First-principles data

We ran PET-OMAD-S (machine-learned potential) on Pt<sub>2</sub>RhAl<sub>3</sub> (P4/mmm) and found that its volume is 14 Å3/atom. We ran DFT-r2SCAN on MoSi2-type Cr<sub>2</sub>Al (uniaxial strain ε = -1% along [100]) and found that its volume is 12 Å3/atom. We ran DFT-r2SCAN on PdPtGe (P6<sub>3</sub>mc) and found that its volume is 16 Å3/atom. When W<sub>2</sub>HfS<sub>2</sub>Se<sub>2</sub>Te<sub>2</sub> (P3m1) is calculated with rev-vdW-DF2, the volume is 22 Å3/atom. When Zr3NbGa2C2 (P-3m1) is calculated with PET-OMat-S (machine-learned potential), the volume is 16 Å3/atom. Experimentally, unstrained BaAg2Ge2 (I4/mmm) has a volume of 22.42 Å³/atom (diffraction). We ran SevenNet-l3i5 (machine-learned potential) on BaAg<sub>2</sub>Ge<sub>2</sub> (I4/mmm) (uniaxial strain ε = +2.4% along [100]) and found that its volume is 24 Å3/atom. We ran HISS on Mg<sub>3</sub>Y<sub>2</sub>LuN<sub>3</sub>O<sub>3</sub> (C2/m) and found that its volume is 12 Å3/atom. We ran DFT (LDA) on TiVGe<sub>2</sub> (Pmm2) (+3% isotropic strain within the (100) plane) and found that its volume is 15 Å3/atom. We ran r2SCAN+D3(BJ) on ordered GaTe$_{0.25}$Se$_{0.25}$S$_{0.5}$ (#1) and found that its volume is 25 Å3/atom. We ran DFT-HSE06 on SrAs<sub>2</sub>Se<sub>3</sub>S (P1) (ordered P1 structure with 54% unlike-atom pairs) and found that its volume is 29 Å3/atom. We ran DFT-PBEsol on CdZrSi<sub>2</sub>O<sub>7</sub> (C2) and found that its volume is 12 Å3/atom. We ran HISS+SOC on W6IrRh (Pm-3) and found that its volume is 15 Å3/atom.